Simulation summary

When VC (Fm-3m) is measured, the formation enthalpy is -102 kJ/mol (NaCl type, 298 K). Within LDA, rock-salt VC (remark: doubtful: it includes the strain energy of another functional's geometry) is found to have an E_form of -0.5 eV atom⁻¹.

A neutral vacant I site (4-fold site) in Li₄SrSe₂I₂ in P4/mmm (36-site supercell) was studied in PBEsol, where its total magnetic moment per cell equals 1 μB and its largest local magnetic moment (spin contribution) equals 0.028 μB.

Ge substituting for As in La6GaAs in P4/mmm (1 in 4) was studied in PBE, where its cell parameter a equals 4.916 Å, its unit-cell edge length c equals 9.801 Å, its average distance from the dopant site to its 12 nearest neighbors equals 3.458 Å and its relative change in mean atomic volume equals 0.348 %.

Bi₂Sb₂Se₃Te₃ in Cm was studied in vdW-DF-C09 (remark: doubtful: the gap is so narrow that the bands may be inverted), where its hole eff. mass (directional harmonic avg.) equals 0.091 m_e.

Within PET-OMAD-S+D3(BJ) (machine-learned potential), a two-dimensional structure of In₄Se₃S in Cm (thickness 1 layer) is found to have an energy of cleavage of 0.5 J m⁻².

SnGeSi₁₀ in Cm was studied in GFN1-xTB (tight binding), where its Hill-averaged shear modulus GH equals 39.28 GPa, its Young's modulus E in the Hill approximation equals 101.4 GPa, its Hill-averaged Poisson ratio equals 0.291 and its Vickers hardness HV from an empirical formula equals 5.931 GPa.

Within MS2, PtCuAl₄(100) surface in I422 (12.3 Å thick film) is found to have a calculated band-gap energy of 0.0 eV.

Within PBE+D3, In₈TeSSe₆ in Cm (remark: doubtful: it includes the strain energy of another functional's geometry) is found to have an E_form of -0.5 eV atom⁻¹.

Within PBEsol, Li₄BaN₂(110) surface in I4₁/amd (4.1 Å thick film) is found to have an electron work function of 2.9 eV.

A (010) film of TaNb (about 14 Å thick ({110} on the underlying cubic axes)) was studied in PW91, where its D(E) averaged from about 0.2 eV below to about 0.2 eV above EF equals 1.294 states/eV per atom.

Experimentally, PbTe (Fm-3m) has a formation enthalpy of -70.6 kJ/mol, or -0.366 eV per atom (at 298 K). Within PET-OMat-S (machine-learned potential), B1 PbTe is found to have an E_form of -0.4 eV atom⁻¹.

As measured, PtSe2 (P-3m1) has a volume of 20.18 Å³/atom (diffraction). 1T-PtSe2 in P-3m1 was studied in PBE+D3(BJ), where its average volume per atom equals 20 Å3/atom.

Ga₅AlN₆ in P3m1 was studied in HSE06@PBE, where its calculated largest eigenvalue gap in the neighborhood of the Fermi level equals 3.491 eV and its calculated HOMO-LUMO gap equals 3.491 eV.

Within PBE+D3(BJ), a two-dimensional structure of In₂SeS in R3m (thickness of 2 layers) is found to have an energy of cleavage of 0.3 J m⁻².

CoAgAs₄ in P2₁/c was studied in PBE, where its average volume per atom equals 18 Å3/atom.

Experimentally, bulk CuInS2 (I-42d) has a band gap of 1.53 eV (bulk). Within PBEsol, chalcopyrite CuInS₂(110) surface (3.9 Å thick film) is found to have a calculated band-gap energy of 1.4 eV.